Computed values

[r²SCANh, of the electrons alone, at long wavelengths] barium metaniobate (Pbam, orthorhombic): optical birefringence = 0.246, refractive index = 2.146
[r²SCAN] Sc2SrTe4 (Pnma, orthorhombic), (001) face: specific surface energy = 0.5 J m⁻²
[r²SCAN] LaGa2 (P6/mmm): atomic volume = 24 Å³/atom [measured: volume = 23.72 Å³/atom (293 K, diffraction)]
[the Boltzmann equation for a metal (r²SCAN, scaled by Ziman's formula, with PBEsol's spin-orbit correction)] HfMg2Sc2 (I4/mmm, tetragonal): Ziman resistivity ρe-ph at T = 77 K (r²SCAN plus SOC correction, if any) = 6.41 uOhm cm
[phonons at Γ and the response to a field (r²SCAN+rVV10)] Ge8Se7S (P-1, triclinic): static dielectric constant εs (AMSET input) = 18.9, effective polar phonon energy = 26 meV
[r²SCAN] K3YB2O6 (Pnnm, orthorhombic): shear modulus of elasticity = 21 GPa, Young's modulus (Y) = 57 GPa
[r²SCAN+rVV10] YPS (Pnma, orthorhombic), (001) face: specific surface energy = 0.7 J m⁻²
[r²SCAN+rVV10] LaSbS3 (P2_1/c, monoclinic): ε(0) = 17
[Boltzmann equation in the hybrid HSE06] CuY5Te4 (I4/m, tetragonal) (remark: without scattering by electrons; metallic, and in good metals electrons carry most of the heat; the lattice part leaves out scattering by electrons, so may be too high): max-to-min anisotropy ratio of the phonon thermal conductivity at room temperature from HSE06 BTE calculations = 1.72, smallest eigenvalue of the HSE06 κl tensor at room temperature = 5.76 W m-1 K-1, average lattice thermal conductivity at room temperature from the Boltzmann transport equation (HSE06) = 7.15 W m-1 K-1
[r²SCAN] Y2W2C3 (C2/m): D_calc = 9.34 g cm⁻³, ΔE vs. competing phases = -31 meV per atom, crystal binding energy relative to isolated atoms = 7.14 eV per atom, density of states at the Fermi energy = 0.21 per eV per atom
[r²SCAN, with independent particles] Ni2Fe5 (I4/mmm, tetragonal): imaginary part of the film's refractive index at 248 nm = 2.34, thin-film refractive index (n) at λ = 248 nm = 1.30
[r²SCAN] trimanganese silicide (Fm-3m, cubic), (110) face: specific surface energy = 1.8 J m⁻²
[Boltzmann equation in r²SCAN] NbTiBiO6 (Pna2_1, orthorhombic), temperature: 300: average lattice thermal conductivity at room temperature (r2SCAN) = 1.85 W m-1 K-1, lowest directional κL at room temperature (r2SCAN, phonon BTE) = 1.40 W m-1 K-1, lattice thermal conductivity anisotropy ratio κ_max/κ_min at room temperature (BTE, r2SCAN) = 1.89, mean relative phonon linewidth at room temperature (BTE, r2SCAN) = 5.85 %, wave-like tunneling fraction of the lattice thermal conductivity at room temperature from the Boltzmann transport equation with r2SCAN = 53.51 %
[r²SCAN] PtPd8Nb2 (C2/m, monoclinic): transport spin polarization (negative if minority spins dominate) = 0.00 %, smallest unscreened plasma frequency for any polarisation direction = 2.41 eV, max. eigenvalue of the ωp tensor = 2.84 eV, electron mean free path–resistivity product λρ_0 = 19.4 10⁻¹⁶ Ω m², product of bulk resistivity and mean free path along the most favourable axis = 17.9 10⁻¹⁶ Ω m², ρ0λ along the worst transport axis = 21.5 10⁻¹⁶ Ω m²
[HSE06] scheelite strontium tungstate: atomic volume = 15 Å³/atom
[r²SCAN] AuNiHf (I4mm, tetragonal): calculated energy band gap = 0.0 eV
[Boltzmann equation in r²SCAN+U, with Mg's mass set to 40.1] Mo2MgO4 (Fd-3m, cubic), temperature: 300, mass of: Mg, mass: 40.1: mean relative phonon linewidth at room temperature (BTE, r2SCAN+U, one element's mass changed) = 0.80 %, interband tunnelling share of the lattice thermal conductivity at room temperature (Boltzmann equation, r²SCAN+U, modified mass for one element) = 1.00 %, τ_4ph⁻¹/τ_tot⁻¹ of heat-carrying modes (300 K, BTE, r²SCAN+U, modified mass for one element) = 18.0 %, mean free path Λ50 at which the normalised cumulative κ_lat reaches 0.5 (r²SCAN+U BTE, one element's mass modified, T = 300 K) = 171.0 nm
[HSE06] LiIn4AlSe8 (P-42m): calculated smallest direct band-gap energy Eg,dir = 1.93 eV
[r²SCANh] Cu2Sr3O4Cl2 (I4/mmm, tetragonal): calculated energy band gap = 1.8 eV
[r²SCAN] AlInNa2Te4 (I-4, tetragonal): magnetic moment = 0.0 μB/atom
[PBEsol] Sn2AlZr5 (I4/mcm, tetragonal), (321) face: specific surface energy = 1.8 J m⁻²
[r²SCAN] Y2Si3O3N4 (P-42_1m, tetragonal), (102) face: specific surface energy = 1.8 J m⁻²
[linear response in r²SCAN] InNiSc (Pmma, orthorhombic): electron-phonon mass enhancement parameter λ at the r2SCAN level = 0.54
[r²SCAN+rVV10] SrAs2P (C2/m, monoclinic): formation energy from the elements = -0.8 eV per atom